Simulation summary

compound	symmetry	case	theory	result	observed
C1 Nb2 Si1	P63/mmc, hexagonal	+1% biaxial strain parallel to (0001)	r²SCAN	lattice constant a 3.260 Å; lattice constant c 12.21 Å; density 6.680 g/cm³; mean distance to the nearest neighbour 2.331 Å; shortest distance from Si to its first shell of neighbours 2.651 Å; longest distance from Si to its first shell of neighbours 2.651 Å	-
β-vanadia	-	-	r2SCAN+D3(BJ)	lattice constant a 6.257 Å; lattice constant b 3.549 Å; lattice constant c 7.040 Å; density 3.864 g/cm³; mean distance to the nearest neighbour 1.698 Å; β of the conventional cell 90.32 °	a = 7.102, b = 3.567, c = 6.274 Å (powder X-ray diffraction, on the paper's own axes); V2O5 (shcherbinaite, Pmmn): density 3.36 g/cm³ (synthetic)
Pt1 S4 V1	P2/m, monoclinic	-	r2SCAN+rVV10	lattice constant a 5.362 Å; lattice constant b 3.430 Å; lattice constant c 5.995 Å; density 5.637 g/cm³; mean distance to the nearest neighbour 2.384 Å; β of the conventional cell 90.21 °	-
Cl6 Co1 Rh1	R-3, rhombohedral	-	r²SCAN	lattice constant a 5.939 Å; lattice constant c 15.90 Å; density 3.840 g/cm³; mean distance to the nearest neighbour 2.345 Å; shortest distance from Co to its first shell of neighbours 2.392 Å; longest distance from Co to its first shell of neighbours 2.392 Å	-
Al2 Fe2 Ir2 Mn1 Ti1	P-4m2, tetragonal	ordered, space group P-4m2, 67% unlike pairs	GGA-PBEsol	lattice constant a 4.150 Å; lattice constant c 5.883 Å; density 10.70 g/cm³; mean distance to the nearest neighbour 2.533 Å	-
Ca2 N3 P1 Sn1 Ti1	Pm, monoclinic	+1.2% biaxial strain parallel to (001)	HSE	lattice constant a 6.229 Å; lattice constant b 3.328 Å; lattice constant c 6.215 Å; density 4.417 g/cm³; mean distance to the nearest neighbour 2.188 Å; shortest distance from Ca to its first shell of neighbours 2.404 Å	-
C6H2Br2N2O	P212121, orthorhombic	-	r2SCAN+D3(BJ)	lattice constant a 4.091 Å; lattice constant b 6.573 Å; lattice constant c 27.14 Å; density 2.530 g/cm³; mean distance to the nearest neighbour 1.342 Å; shortest distance from N to its first shell of neighbours 1.317 Å	a = 4.098, b = 6.553, c = 26.857 Å (200 K, diffraction, on the paper's own axes)
Ca1 Hf3 O9 Pb2	Cmmm, orthorhombic	-	r²SCAN	lattice constant a 5.812 Å; lattice constant b 17.39 Å; lattice constant c 4.093 Å; density 9.101 g/cm³; mean distance to the nearest neighbour 2.184 Å; shortest distance from Hf to its first shell of neighbours 2.039 Å	-